{"formula": "Sc4Sb3Se", "sg": "Pmm2", "xc": "r²SCAN-L", "density of states within about 0.2 eV of the Fermi energy [states/eV per atom]": 0.423}
{"formula": "tin hafnium oxide Sn3HfO8", "sg": "P-4m2", "case": "at 2.5 gigapascals", "xc": "HSE12s", "calculated minimum direct band gap [eV]": 4.982}
{"formula": "potassium cadmium tin sulfide K2CdSnS4", "sg": "C2", "case": "+1.6% uniaxial strain parallel to [010]", "xc": "DFT (r2SCAN)", "E_strained − E_unstrained [meV/atom]": 0.188, "longitudinal stress in uniaxial tension (+) or compression (−) [GPa]": 0.132}
{"formula": "MnGeO3", "sg": "Pmma", "xc": "PBEsol+SOC", "remark": "not the ground state", "density of states within about 0.2 eV of the Fermi energy [states/eV per atom]": 0.150, "largest on-site spin moment [μB]": 4.339, "magnitude of the largest atomic orbital magnetic moment [μB]": 0.001, "experimental value": "MnGeO3 (orthopyroxene (enstatite type), Pbca): ordered moment = 4.04 μB (for Mn, 4.2 K, second Mn sublattice, neutron diffraction)"}
{"formula": "calcium cadmium zinc oxide CaCdZnO3", "sg": "P2_1/m", "xc": "DFT-PBEsol", "K_0 [GPa]": 141}
{"formula": "AlGa4N4P", "sg": "R3m", "xc": "hybrid DFT (HSE06)", "average volume per atom [Å3/atom]": 12.8}
{"formula": "Hg3BeSeTe3", "sg": "Pmm2", "xc": "evGW0@r²SCAN", "calculated minimum direct band gap [eV]": 0.529}
{"formula": "Al4NP3", "sg": "P3m1", "xc": "GFN1-xTB (tight binding)", "min. optical phonon freq. at Γ (imag. as negative) [cm^-1]": 71.36}
{"formula": "ordered Ti0.8Zr0.2", "sg": "I4/m", "xc": "DFT (r2SCAN)", "average volume per atom [Å3/atom]": 18.5}
{"formula": "lanthanum copper silicide LaCuSi", "sg": "P6_3/mmc", "case": "-4.5% uniaxial strain parallel to [11-20]", "xc": "hybrid DFT (HSE06)", "density of states within about 0.2 eV of the Fermi energy [states/eV per atom]": 0.319, "E_strained − E_unstrained [meV/atom]": 20.33, "longitudinal stress in uniaxial tension (+) or compression (−) [GPa]": -6.042}
{"formula": "Au5GeSb", "sg": "P4/mmm", "xc": "vdW-DF2", "density of states within about 0.2 eV of the Fermi energy [states/eV per atom]": 0.282}
{"formula": "Sr2Ge4Sb3As", "sg": "Cm", "xc": "LAK", "remark": "doubtful: it includes the strain energy of another functional's geometry", "formation energy [eV/atom]": -0.23}
{"formula": "Cl", "sg": "I4/m", "xc": "r²SCAN+D3(BJ)", "remark": "without LO-TO splitting", "ω_max(Γ) [cm^-1]": 496, "experimental value": "Cl (Cmce): highest zone-centre phonon = 540 cm⁻¹ (15 K, Raman spectroscopy)"}
{"formula": "cesium potassium rubidium fluoride CsK2Rb2F5", "sg": "C2/m", "case": "[001] axis strained by -3%, remaining dimensions unchanged", "xc": "DFT-PBEsol", "min. optical phonon freq. at Γ (imag. as negative) [cm^-1]": 50.75, "average ε_∞": 2.204, "mean long-wavelength refractive index": 1.485}
{"formula": "ordered Cd0.2Zn0.8Te", "sg": "Imm2", "xc": "PET-OMAD-S (machine-learned potential)", "G_VRH [GPa]": 20.79, "Young's modulus E in the Hill approximation [GPa]": 54.26, "polycrystalline Poisson's ratio ν (Hill average)": 0.305, "longitudinal wave speed c_L in a polycrystal [km/s]": 3.586, "transverse wave speed c_T in a polycrystalline solid [km/s]": 1.899, "Debye temperature from elastic wave velocities [K]": 205.3}
{"formula": "ordered Sn0.5Si0.5O2", "sg": "I-4", "xc": "DD-RSH-CAM", "calculated minimum direct band gap [eV]": 8.223}
{"formula": "Si2N2O", "sg": "Cmc21", "xc": "GW (G0W0 from PBEsol)", "calculated band gap [eV]": 7.14}
{"formula": "AlGaN2", "sg": "R3m", "xc": "hybrid DFT (HSE06)", "average volume per atom [Å3/atom]": 10.9}
{"formula": "NbPt3", "sg": "Pm-3m", "case": "-0.5% biaxial strain in the (001) plane", "xc": "hybrid DFT (HSE06)", "min. optical phonon freq. at Γ (imag. as negative) [cm^-1]": 101.8}
{"formula": "CrAs2", "sg": "Pnnm", "xc": "SevenNet-0 (machine-learned potential)", "remark": "not the ground state; doubtful: it relaxed to a cell whose proportions differ from the given one's by over 8%; without LO-TO splitting", "ω_max(Γ) [cm^-1]": 268}
{"formula": "Zn2Cd2SSe3", "sg": "R3m", "xc": "DFT-PBEsol", "electron band mass [mₑ]": 0.08}
{"formula": "Mg4ZnCd3In4 intermetallic", "sg": "P-43m", "xc": "hybrid DFT (HSE06)", "average volume per atom [Å3/atom]": 24.6}
{"formula": "InGaS2Se", "sg": "Cmc21", "case": "-1.5% uniaxial strain along [010]", "xc": "r²SCAN+D3(BJ)", "lattice constant a [Å]": 3.856, "b-axis lattice constant [Å]": 19.24, "cell parameter along the c axis [Å]": 6.218, "density ρ [g/cm3]": 4.717, "mean NN distance [Å]": 2.352, "shortest S nearest-neighbour distance [Å]": 2.230}
{"formula": "AgCuB2S2Se2", "sg": "C2", "case": "-0.8% (010) biaxial strain", "xc": "DFT (r2SCAN)", "remark": "without LO-TO splitting", "ω_max(Γ) [cm^-1]": 641}